Computed values

When Cu10AlIn in P-62m, No. 189 is calculated with vdW-DF-cx, the density of states within about 0.4 eV of the Fermi energy is 0.280 states/eV per atom.
When NiMoF6 in R-3, No. 148 is calculated with M06-SX, the calculated band-gap energy is 2.90 eV.
We ran SevenNet-l3i5 (machine-learned potential) on CuSbF6 in R-3 (remark: doubtful: it includes the strain energy of another functional's geometry) and found that its relative energy vs. the P3m1 polymorph is -30.93 meV per atom.
We ran LDA on RbK2Cu3P2 in R-3m, No. 166 and found that its hole effective mass (harmonic mean over directions) is 0.866 m_e.
We ran PBEsol on LaNi in Cmcm, No. 63 ((001) biaxial strain, ε = +2%) and found that its average volume per atom is 22.0 A^3/atom.
We ran PBEsol on NaAgF3 in Pm-3m and found that its formation energy per atom is -1.68 eV per atom.
We ran HSE06 on scheelite-type ScVO4 in I4_1/a, No. 88 ((001) biaxial strain, ε = -0.5%) and found that its average volume per atom is 10.4 A^3/atom. As measured, unstrained ScVO4 (I41/amd) has a volume of 11.79 Å³/atom (296 K, diffraction).
We ran MACE-MPA-0 (machine-learned potential) on Re5Ga in Cmmm, No. 65 and found that its average volume per atom is 15.1 A^3/atom.
We ran optB86b-vdW on ZrMn2Zn3 in P4/mmm, No. 123 (remark: not the ground state) and found that its density of states within about 0.2 eV of the Fermi energy is 0.581 states/eV per atom, its spin polarization ratio near the Fermi energy is 8.59 % and its largest atomic spin magnetic moment is 2.997 Bohr magnetons.
We ran r2SCAN on SrAgCoF6 in Cc, No. 9 and found that its magnetic moment is 0.44 Bohr magnetons per atom.
When TiCoCuNi in F-43m, No. 216 is calculated with EAM (force field) (remark: doubtful: the cell is unstable against strain in DFT), the second-order elastic constant C11 is 123.4 GPa, the second-order elastic constant C12 is 129.7 GPa and the second-order elastic constant C44 is 83.87 GPa.
We ran PBEsol+D3 on KAlTe2 in P4_2/m, No. 84 (remark: doubtful: it includes the strain energy of another functional's geometry) and found that its relative energy vs. the C2/c polymorph is 82.07 meV per atom.